formula & space group & system & method & remark & result & measured \\
\hline
YH₂Cl & P6/mmm & (11-20) slab, film 11.4 angstroms in thickness & DFT-HSE06 & - & E_vac − E_VBM 5.35 eV & - \\
RhPdZnGa & P4mm & - & DFT-PBEsol & - & average volume per atom 13.6 Å³ per atom & - \\
Mg2La8In & C2/m & (110) surface, 10.4 Å film & DFT-r2SCAN & - & mean NN distance 3.298 Å; film thickness t from the outermost nuclear positions 9.327 Å; minimum interatomic distance 3.078 Å & - \\
LiCaAs & P4/nmm & neutral As-on-Li antisite, 24-atom cell, from the pure elements & DFT-r2SCAN & - & defect formation energy 2.76 eV & - \\
In6P3As2Sb & P1 & neutral In vacancy (site 6 of 6), 36-atom cell, from the pure elements & r²SCAN+D4 & - & defect formation energy 3.03 eV & - \\
CsK₃Au₄ & Im-3m & - & PET-OMAD-S+D3(BJ) (machine-learned potential) & - & heat of formation -0.07 eV per atom & - \\
Ti3Au4Al & I4/mmm & (100) surface, 4.4 Å film & DFT-PBEsol & - & specific surface energy 1.54 J m-2 & - \\
CaMg₂Cu₂ & I4/mmm & neutral Ca-on-Cu antisite, 25-atom supercell & r²SCAN+D3(BJ) & - & average DOS within approximately ±0.4 eV of the Fermi level 0.486 states/eV per atom & - \\
LiHg₂₃Se₁₂Te₁₂ & Cm & - & DFT-HSE06 & - & calculated ε(lowest unoccupied) − ε(highest occupied) 0.000 eV & - \\
Ru₂GeSn & P4/mmm & neutral vacancy on the Ru sublattice, 32-atom host supercell, chemical potentials taken from the elemental phases & TM & doubtful: it includes the strain energy of another functional's geometry & defect formation energy 1.32 eV & - \\
orthorhombic CuGeO₃ & - & - & optB86b-vdW & not the ground state; doubtful & largest atomic spin magnetic moment 0.026 μB & - \\
Ag₃O₄ & - & (010) slab, thickness ≈ 9 Å & DFT-r2SCAN & - & E_vac − EF 6.22 eV & - \\
Ni₂Cu₁₃ & P-1 & (001) slab, film 13.9 angstroms in thickness & DFT-HSE06 & doubtful: it includes the strain energy of another functional's geometry & specific surface energy 1.91 J m-2 & - \\
Ag₂GeO₃ & Cmc2₁ & (100) slab, film 9.7 angstroms in thickness & DFT-r2SCAN & - & EA 4.92 eV & - \\
PdAg₃ & P6₃/mmc & - & r²SCAN+D3(BJ) & - & heat of formation -0.07 eV per atom & - \\
Sr₂GeSe₄ & Ama2 & substitutional As on the Se site (3-fold site), substitution level 1/16 & r²SCAN+D3(BJ) & doubtful & calculated largest eigenvalue gap in the neighborhood of the Fermi level 0.851 eV & undoped Sr2GeSe4 (Ama2): band gap 2.0 eV (optical) \\
scheelite-type YVO₄ & - & substitutional Sb on the Y site, substitution level 1/4 & DFT-HSE06 & - & calculated largest eigenvalue gap in the neighborhood of the Fermi level 3.266 eV; calculated ε(lowest unoccupied) − ε(highest occupied) 3.266 eV & undoped YVO4 (I41/amd): optical gap 3.7 eV (powder, 295 K, inflection point of the photoluminescence excitation edge) \\
VFe₂Pd₆ & Fmmm & (001) slab, film 11.5 angstroms in thickness & DFT-PBEsol & doubtful & magnetization M 0.64 μB/atom & - \\
Rb₂CdO₂ & Pbcn & (001) slab, film 9.4 angstroms in thickness & DFT-HSE06 & - & E_vac − E_VBM 3.94 eV & - \\
SnS & Cmc21 & sheet, 3 layers & DFT-r2SCAN & - & EA 3.34 eV & SnS (Pnma): electron affinity 3.65 eV (single crystal, 300 K, XPS and IPES) \\
SmCuPb & Cmc2₁ & - & DFT-PBEsol & - & magnetization M 1.85 μB/atom & - \\
Ga₃NAsSb & Cm & (010) slab, film 7.6 angstroms in thickness & DFT-r2SCAN & - & mean NN distance 2.121 Å; film thickness t from the outermost nuclear positions 6.811 Å; minimum interatomic distance 1.857 Å & - \\
Cu₂ZrSSeTe & P-1 & neutral Se-on-Cu antisite (next to 1 Cu, 2 S, 2 Se and 2 Zr), 24-atom supercell & DFT-r2SCAN & - & avg. 1NN radial relaxation around the defect (+ outward, − inward) 0.178 Å; maximum host-atom displacement 0.790 Å & - \\
double perovskite Sr₂CuWO₆ & - & (100) slab, film 5.4 angstroms in thickness & DFT-PBEsol & - & average DOS within approximately ±0.2 eV of the Fermi level 0.370 states/eV per atom; spin polarization near EF -91.69 %; largest atomic spin magnetic moment 0.454 μB & - \\
Rh₂PdZn₃ & P4/mmm & neutral vacancy on the Zn sublattice (8-fold site), 24-atom supercell & DFT-r2SCAN & - & avg. 1NN radial relaxation around the defect (+ outward, − inward) -0.070 Å; maximum host-atom displacement 0.088 Å & - \\
Ti₂Au & I4/mmm & (001) slab, film 5.6 angstroms in thickness & DFT-r2SCAN & - & specific surface energy 2.94 J m-2 & - \\
Cd₅ZnS₄Se₂ & Pmm2 & neutral vacancy on the Cd sublattice (next to 3 S and 1 Se), 24-atom supercell & Hartree-Fock & doubtful: the moment doesn't fit the electron count, so bands are partly filled on this k-mesh & cell spin magnetic moment 1 μB; largest atomic spin magnetic moment 0.573 μB & - \\
TaAl₆ & I4/mmm & (001) slab, film 14.3 angstroms in thickness & DFT-PBEsol & - & specific surface energy 1.24 J m-2 & - \\
MnIr₃Al₂ & P-3m1 & substitutional Hg on the Al site, substitution level 1/12 & SevenNet-0 (machine-learned potential) & - & substitution energy E_sub 3.49 eV & - \\
MnCoZn₂ & I4/mmm & - & DFT-r2SCAN & - & average volume per atom 12.8 Å³ per atom & - \\
CrRh₃ & P-6m2 & substitutional Cu on the Rh site (next to 3 Cr and 9 Rh), substitution level 1/27 & DFT-r2SCAN & - & average DOS within approximately ±0.4 eV of the Fermi level 1.078 states/eV per atom & - \\
Ag₂CdZn₃Ga₂S₈ & P1 & substitutional Ti on the Ga site (site 2 of 2), substitution level 1/4 & optPBE-vdW & - & calculated ε(lowest unoccupied) − ε(highest occupied) 0.037 eV & - \\